Computed values

When ordered Cs0.25K0.75Cl in Cmmm (biaxially strained by +1.5% in the (010) plane) is calculated with M11, the calculated electronic band gap is 10.50 eV.
We ran PBEsol on Ba2Zn2O2SeTe in P3m1 and found that its mean atomic volume is 23.7 Å^3/atom.
When ordered In0.6Al0.4P0.6As0.4 in R3m is calculated with PET-OMat-S (machine-learned potential), the incompressibility is 61 GPa.
When ordered TlCd0.5Zn0.5F3 in P4/mmm (6 GPa) is calculated with PET-MAD-S 1.6 (machine-learned potential), the mean atomic volume is 14.6 Å^3/atom.
When BaScSi (barium scandium silicide) in P4/nmm is calculated with PBEsol, the near-Fermi-level density of states (DOS, window half-width ≈ 0.2 eV) is 0.977 states/eV per atom, the direction-averaged ω_p is 2.698 eV, the Drude plasma frequency for light polarized in the basal plane is 2.655 eV, the ω_p ∥ c is 2.780 eV, the orientation-averaged ρλ product is 18.26 10⁻¹⁶ Ω m² and the ab-plane ρ × λ is 17.59 10⁻¹⁶ Ω m².
When intermetallic La2NiSn3 in Pmm2 (at the lattice parameters of La2NiGe3) is calculated with r2SCAN, the calculated electronic band gap is 0.00 eV.
We ran HSE06 on intermetallic PtCu2Al2 in Cm and found that its near-Fermi-level density of states (DOS, window half-width ≈ 0.2 eV) is 0.215 states/eV per atom.
When intermetallic Ir5Au in P4/mmm is calculated with r2SCAN, the lowest zone-center optical phonon frequency (negative if imaginary) is 65.38 1/cm.
We ran sX-LDA on ordered Mg0.5Cd0.5In2O4 in F-43m and found that its calculated electronic band gap is 2.78 eV.
Measurements on unstrained GeO2 (P42/mnm) find a static permittivity of 14.5 (single crystal, in the basal plane, infrared reflectance). We ran PBEsol on rutile germanium dioxide (under uniaxial strain of +2% in the [110] direction, other dimensions fixed) and found that its ε(0) is 15.2.
We ran PBEsol on In2Al5As5P2 in R3m and found that its incompressibility is 70 GPa.
When Sc2GaAlN4 in P4/mmm is calculated with HSE12, the calculated E_g (direct) is 2.307 eV.
When Mg2ZnCdPt2O8 in Imm2 (+1% uniaxial strain along [010]) is calculated with PBEsol (remark: doubtful), the ⟨ε_∞⟩ is 5.410 and the long-wavelength refractive index n_∞ averaged over polarisation directions is 2.326.
When intermetallic AuInSn2 in P4mm is calculated with MACE-MPA-0 (machine-learned potential), the ΔE_f is -0.05 eV per atom.
We ran LDA on BaAuSn3 in I4mm and found that its ΔE_f is -0.58 eV per atom.
As measured, unstrained RbBrF6 (R-3) has a highest zone-centre phonon of 564 cm⁻¹ (powder, Raman spectroscopy at room temperature). When RbBrF6 in R-3m (+1.5% biaxial strain in the (10-10) plane) is calculated with PET-OMat-S (machine-learned potential) (remark: without LO-TO splitting), the highest optical phonon frequency at Γ is 536 1/cm.
When kotulskite (PdTe) in P63/mmc (-0.5% biaxial strain in the (0001) plane) is calculated with HSE06, the near-Fermi-level density of states (DOS, window half-width ≈ 0.2 eV) is 0.394 states/eV per atom, the mean Fermi speed is 6.811 10⁵ m/s, the E_strain is 0.591 meV/atom and the average in-plane stress (tensile positive) is -0.894 GPa.
We ran PBEsol on ordered Cs2AuSb0.5P0.5 in Amm2 (remark: doubtful) and found that its ε(0) is 14.5.
We ran rVV10 on CsCoS2 (cesium cobalt sulfide) in Immm (ε_[001] = -3.6%, uniaxial) and found that its near-Fermi-level density of states (DOS, window half-width ≈ 0.2 eV) is 0.820 states/eV per atom, its spin polarization near the Fermi level is -38.00 % and its largest atomic spin magnetic moment is 0.611 Bohr magnetons.
When intermetallic NiIn2 in I4/mcm is calculated with r2SCAN, the lattice constant a is 6.342 Å, the unit-cell edge length c is 5.522 Å, the D_calc is 8.622 g/cm^3, the mean nearest-neighbor separation is 2.707 Å and the mean separation ⟨d⟩ between indium and its 15 closest neighbors is 3.175 Å.
When NaNCO in R3m (2.5 GPa) is calculated with r2SCAN, the calculated E_g (direct) is 5.281 eV.
We ran HSE06 on InGaPAs in R3m and found that its lattice constant a is 4.091 Å, its unit-cell edge length c is 40.27 Å, its D_calc is 4.956 g/cm^3, its mean nearest-neighbor separation is 2.458 Å, its minimum first-shell distance around Ga is 2.365 Å and its longest Ga–neighbour distance in the first coordination sphere is 2.492 Å.
When intermetallic PdCu2Sn2 in P-6m2 is calculated with PBEsol, the near-Fermi-level density of states (DOS, window half-width ≈ 0.2 eV) is 0.282 states/eV per atom, the G_VRH is 34.87 GPa, the aggregate Young's modulus Y (VRH) is 94.72 GPa, the elastic constant C11 is 163.4 GPa, the elastic constant C12 is 113.9 GPa and the elastic constant C13 is 54.58 GPa.
We ran HSE06 on ZrV3P2 (zirconium vanadium phosphide) in I4mm and found that its incompressibility is 198 GPa.
When Co3Si (cobalt silicide) in Pm-3m (biaxially strained by +1.5% in the (111) plane) is calculated with HISS, the mean atomic volume is 11.8 Å^3/atom.
We ran evGW0@r2SCAN on Rb2AgAsF6 in Fm-3m (at the lattice parameters of Rb2NaAsF6) and found that its calculated electronic band gap is 4.50 eV.
We ran optB88-vdW on ordered Ga0.25Al0.75P0.75Sb0.25 in Cm and found that its calculated E_g (direct) is 0.297 eV.
We ran r2SCAN+SOC on intermetallic Sc3Pt2Zn in P4/mmm and found that its ΔE_f is -1.03 eV per atom.
When Ga2Al2N3As in P3m1 is calculated with LDA, the mean atomic volume is 13.0 Å^3/atom.
We ran r2SCAN on In7P6As in R3m and found that its lowest zone-center optical phonon frequency (negative if imaginary) is 29.78 1/cm, its isotropic average of the lattice thermal conductivity tensor at 300 K is 35.00 W/(m K), its κ_L perpendicular to c at 300 K is 36.69 W/(m K), its c-axis lattice thermal conductivity at 300 K is 31.63 W/(m K) and its isotropic average of the lattice thermal conductivity tensor at 300 K in the absence of isotopic disorder is 35.17 W/(m K).
We ran r2SCAN+D3(BJ) on NbSn3S8 (niobium tin sulfide) in P-3m1 (2 GPa) and found that its mean atomic volume is 21.4 Å^3/atom.
When ordered Mg0.5Cd0.5S0.5Te0.5 in R3m is calculated with r2SCAN, the lattice constant a is 4.315 Å, the unit-cell edge length c is 21.42 Å, the D_calc is 4.276 g/cm^3, the mean nearest-neighbor separation is 2.607 Å, the minimum first-shell distance around S is 2.552 Å and the longest S–neighbour distance in the first coordination sphere is 2.559 Å.